Q: What does r2SCAN give for Au substituting for Pt in Pt2NiZn [I4/mmm] (1 in 16)?
A: The density of states within about 0.4 eV of the Fermi energy is 0.548 states/eV per atom, the spin polarisation of the electronic states near the Fermi level is -51.91 %, the total spin magnetic moment of the cell is 10.54 μ_B and the largest local magnetic moment (spin contribution) is 1.047 μ_B.

Q: What does MACE-MPA-0 (machine-learned potential) give for TaNb11 [Immm] (remark: doubtful: it relaxed to a cell whose proportions differ from the given one's by over 8%; without LO-TO splitting)?
A: The highest Γ-point phonon frequency is 206 cm^-1.

Task: estimate the PBEsol result for a V_Fe^{0} center (3-fold site) in Fe12B5Si [Immm] (36 atoms per supercell, pure elements as reference) (remark: doubtful: the run may have ended in a false, metastable or unconverged electronic or spin state).
Answer: E_f 2.07 eV

Q: What does PET-OMAD-S (machine-learned potential) give for NbMo4PtAl2 [Pm]?
A: The cell volume per atom is 15.3 Å³/atom.

Q: What does HSE06 give for a Si_Zn^{0} center in Zn2GeSi2O8 [C2/m] (cell size N_atoms = 39)?
A: The calculated width of the largest electronic gap close to EF is 2.764 eV and the calculated occupied-unoccupied gap is 2.232 eV.

Q: What does PBEsol give for LaMnGe [P4/nmm] (remark: doubtful: it relaxed to a cell whose proportions differ from the given one's by over 8%)?
A: The density of states within about 0.4 eV of the Fermi energy is 0.917 states/eV per atom, the spin polarisation of the electronic states near the Fermi level is -43.97 % and the largest local magnetic moment (spin contribution) is 1.988 μ_B.
As measured, it has an ordered moment of 3.58 μB (for Mn, 2 K, neutron powder diffraction).

Task: estimate the MS0 result for a (110) slab of Ti5Nb [Amm2] (7.8 Å slab).
Answer: electron work function 3.59 eV

Q: What does r2SCAN give for an Ag_Mg^{0} center in Mg2Sc2Ag3Zn [P-4m2] (cell size N_atoms = 32)?
A: The density of states within about 0.4 eV of the Fermi energy is 0.559 states/eV per atom.

Q: What does r2SCAN give for Pb substituting for Ga (5-fold site) in La2Pt4NiGa3 [C222] (1 in 9)?
A: The length of lattice vector a is 5.896 Å, the b is 5.951 Å, the c is 11.00 Å, the ⟨dNN⟩ (dopant site, 5-fold coordination) is 2.777 Å and the change in average atomic volume is 2.033 %.

Q: What does HSE06+D3 give for W3Se4STe [P1]?
A: The ΔH_mix relative to W3S5Te (Cm) and W3Se5Te (Cm) is 1.837 meV per atom.

Task: estimate the HSE06 result for a (10-10) slab of MnNi5 [P-62m] (11.1 Å slab).
Answer: total magnetic moment per atom 1.38 μB/atom

Q: What does PBEsol give for a Ge_In center (site 2 of 2) in Ca9In3O2 [P-3m1] (1 out of 6)?
A: The density of states within about 0.4 eV of the Fermi energy is 0.634 states/eV per atom.

Q: What does r2SCAN give for a (100) slab of La3CoBi [I4/mcm] (3.7 Å slab)?
A: The average nearest-neighbor distance is 2.597 Å, the distance between the top and bottom atomic planes of the slab is 1.995 Å and the shortest interatomic contact is 2.360 Å.

Q: What does vdW-DF-C09 give for γ-CuMoO4?
A: The largest local magnetic moment (spin contribution) is 0.514 μ_B.

Q: What does HSE06 give for NbAuAl [P63/mmc]?
A: The calculated band gap is 0.00 eV.

Q: What does PBEsol+SOC give for a (10-11) slab of MnSn [P6/mmm] (4.2 Å slab)?
A: The largest local magnetic moment (spin contribution) is 3.629 μ_B and the largest orbital moment magnitude on any atom is 0.023 μ_B.